Si5CGe4 (I-4m2) by PET-OMAD-S (machine-learned potential) -> mean atomic volume 19 Å³/atom
CGe7 (Pmm2) by PET-OMat-S (machine-learned potential) -> ΔH_f 0.3 eV/atom
Na2LuScSeS3 (Pm) by AM05 -> ΔH_f -1.8 eV/atom
La2ZnIn (Pmm2) by PBEsol -> mean atomic volume 27 Å³/atom
MoPt2-type VPt2 by rev-vdW-DF2 -> mean atomic volume 15 Å³/atom; vs measured: volume = 14.39 Å³/atom (diffraction)
Ga2NSb (Cm) by r²SCAN -> theoretical density 5.730 g/cc, mean nearest-neighbor separation 2.136 Å, lattice parameter a 10.93 Å, b 3.198 Å, lattice parameter c 9.209 Å, ∠(a, c) of the conventional cell 97.77 °
RbNa2BiBr6 (R3) by r²SCAN -> ΔH_f -1.6 eV/atom
In2PbI6 (R3) by r²SCAN -> ΔH_f -0.8 eV/atom
Hf4Ti4BiAsSb2 (Amm2) by revTPSS (remark: doubtful: it includes the strain energy of another functional's geometry) -> enthalpy of mixing ΔH_mix from the I4mm end members Hf2Ti2BiSb and Hf2Ti2AsSb 27.85 meV per atom
ScHfC2 (P63/mmc) by PBEsol -> ΔH_f -0.6 eV/atom
ZrGeO4 (I41/a), +0.75% biaxial strain in the (001) plane by DSH -> theoretical energy gap 6.9 eV
Cd5HgSe4Te2 (P3m1) by LDA (remark: doubtful: it includes the strain energy of another functional's geometry) -> ΔH_f -0.4 eV/atom
TiSnTaS6 (P3m1) by rVV10 -> lowest optical phonon frequency at Γ (imaginary shown as negative) 22.93 cm^-1
Cd6S3Se2Te (C2/m) by HSE06 (remark: doubtful: it includes the strain energy of another functional's geometry) -> ΔH_f -0.6 eV/atom
NbCuNi6 (Cmmm), biaxial ε_∥ = -3%, (001) plane by HSE12 -> theoretical energy gap 0.0 eV
Nb8Ir (I4/mmm) by SevenNet-l3i5 (machine-learned potential) -> C44 16.06 GPa, polycrystalline Poisson's ratio ν (Hill average) 0.442, longitudinal sound velocity v_l (polycrystalline) 4.902 km s⁻¹, v_t (polycrystal) 1.577 km s⁻¹, Debye temperature derived from elastic moduli 204.1 K